DFT results

At the r²SCAN+D3 level, monoclinic S₃SnTl₂ in C2/m shows an energy of formation of -0.5 eV per atom.
According to r²SCAN+rVV10, Ti3AlC2 in P63/mmc (remark: the same as without the splitting, since it is a metal in r²SCAN+rVV10) has a highest phonon at Γ with LO-TO splitting of 677 cm⁻¹.
At the vdW-DF2 level, alpha-As2Te3 in C2/m shows a volume of 35 Å³ per atom. As measured, it has a volume of 28.25 Å³/atom (diffraction).
According to revPBE+D3, bcc chromium metal has a volume of 11 Å³ per atom. As measured, it has a volume of 11.99 Å³/atom (diffraction).
According to G0W0 from PBE, trigonal Bi₂Cl₃Cs₃I₆ in P3̄m1 (cell and ions relaxed in r2SCAN+rVV10) has a theoretical band gap of 3.2 eV. Measurements on Bi2Cl3Cs3I6 (P-3m1) find an optical gap of 2.07 eV.
According to rev-vdW-DF2, CuP2 in P21/c has an energy of formation of -0.1 eV per atom. When it is measured, the formation enthalpy is -29 kcal/mol (298 K).
At the HSE06 with spin-orbit coupling level, rhombohedral GeNa₂S₄Sr in R3c (at the r²SCAN equilibrium geometry) shows a theoretical least direct gap of 3.82 eV. In experiments on it, the band gap is 3.8 eV (powder, optical absorption edge).
At the revPBE level, zinc blende indium(III) phosphide shows a highest phonon at Γ with LO-TO splitting of 315 cm⁻¹ and a LO phonon at Γ of 315 cm⁻¹. In the lab, InP (F-43m) shows a zone-centre LO phonon of 345 cm⁻¹ (zincblende).
According to rev-vdW-DF2, NaCl-type terbium mononitride has a lattice constant a of 4.917 Å. As measured, it has a = 4.92 Å.
According to vdW-DF2, monoclinic AsK₃Nb₂Se₁₁ in Cc has a theoretical least direct gap of 1.14 eV.
At the r²SCAN0 level, CsSmCdSe3 in Cmcm (remark: 4f levels left out) shows a theoretical least direct gap of 4.00 eV. When it is measured, the band gap is 2.47 eV (single crystal, (010) face).
According to r²SCAN+rVV10, KB6 in Pm-3m has a theoretical band gap of 0.0 eV.
At the B3LYP level, defect chalcopyrite HgIn₂Te₄ in I4̄ (cell and ions relaxed in r2SCAN+rVV10) shows a theoretical band gap of 1.6 eV. When it is measured, the band gap is 0.86 eV.
According to PET-OMat (a learned potential that was trained on PBE), at its own relaxed structure and not DFT's, α-phosphorus sesquisulfide has a volume of 33 Å³ per atom. Experimentally, it has a volume of 24.29 Å³/atom (diffraction).
According to DFT-r2SCAN, 2H-MoSe2 in P63/mmc (on the r2SCAN+rVV10 structure) (remark: of the electrons alone, at long wavelengths) has a refractive index of 3.59 and a birefringence of 1.40. When it is measured, the refractive index is 4.8 (2H, at 630 nm, Kramers-Kronig reflectivity) and the size of the birefringence is 1.44 (layered, uniaxial, at 1550 nm, optically negative, spectroscopic ellipsometry).
At the vdW-DF2 level, nine-layer rhombohedral barium ruthenate shows a theoretical least direct gap of 0.22 eV.
According to r²SCAN with independent particles and r²SCAN's gap, at long wavelengths, columbite-type calcium metaniobate (at the r²SCAN equilibrium geometry) has a refractive index of 2.20 and a birefringence of 0.0802. Experiment gives it a refractive index of 2.08 (fersmite, at 589 nm, middle principal value, natural mineral, about 6 wt% rare-earth oxides and 2 wt% TiO2).
According to QSGW, orthorhombic thallium lead iodide in Cmcm (cell and ions relaxed in r2SCAN+rVV10) has a theoretical band gap of 3.9 eV. When TlPbI3 (Cmcm) is measured, the band gap is 2.3 eV (indirect).
At the revPBE+D3 level, tetragonal neodymium ditelluride in P4/nmm shows a lattice constant a of 4.428 Å and a lattice constant c of 8.990 Å. In the lab, it shows a = 4.377, c = 9.06 Å (Cu2Sb type).
At the DFT-HSE06 level, rock salt lithium bromide shows an elastic constant C33 of 44.0 GPa, an elastic constant C44 of 20.5 GPa and an elastic constant C66 of 20.5 GPa. As measured, it has a C44 of 19.3 GPa (NaCl structure, single crystal, 298 K, adiabatic, ultrasonic).
At the PBE0 level, alpha-cobalt iodide shows a spin moment of Co of 2.65 μB.
According to DFT (LDA), β-lithium gallium oxide has a lattice constant a of 5.331 Å, a lattice constant b of 6.256 Å and a lattice constant c of 4.939 Å. When it is measured, a = 5.402, b = 6.372, c = 5.007 Å (orthorhombic wurtzite-like, 300 K, Pna21 setting, on the paper's own axes).
At the DFT (LDA) level, phenacite-type dilithium molybdate shows a theoretical band gap of 4.4 eV.
At the an optimally tuned hybrid with spin-orbit coupling level, chalcopyrite cadmium silicon arsenide (at the r²SCAN equilibrium geometry) shows a theoretical least direct gap of 1.41 eV. As measured, it has a band gap of 1.6 eV.
According to PBE0, ordered chalcopyrite zinc tin phosphide has a lattice constant a of 5.663 Å and a lattice constant c of 11.328 Å. Experiment gives it a = 5.65, c = 11.3 Å (chalcopyrite, 298 K).
At the PBE0 level, alpha-quartz-type gallium orthoarsenate in P3₁21 shows a theoretical least direct gap of 6.30 eV.
According to OFR2, gamma-CuBr in F-43m has an energy of formation of -0.3 eV per atom. Measurements on CuBr (F-43m) find a formation enthalpy of -105 kJ/mol (single crystal, 298.15 K).
At the DFT-r2SCAN level, L12 HfRh₃ shows a longitudinal speed of sound of 5.50 km/s, a transverse speed of sound of 3.05 km/s and a Debye temperature of 408 K. In the lab, it shows a Debye temperature of 400 K (calorimetric, annealed 3 h at 1700 C).
According to OFR2, 2H-tungsten diselenide in P6₃/mmc (remark: without LO-TO splitting) has a top optical phonon of 306 cm⁻¹. As measured, it has a highest zone-centre phonon of 310 cm⁻¹ (resonant Raman scattering).
At the HSE06, corrected for spin-orbit coupling level, orthorhombic NbO₄Sb in Pna2₁ shows an energy of formation of -2.1 eV per atom.
According to BEEF-vdW, calcite calcium carbonate in R3̄c has an energy of formation of -2.3 eV per atom. As measured, CaCO3 (R-3c) has a formation enthalpy of -1207 kJ/mol (marble (calcite), 298 K).
At the DFT-HSE06 level, antifluorite lithium sulphide shows a lattice constant a of 5.684 Å. When it is measured, a = 5.71 Å (fluorite, X-ray diffraction).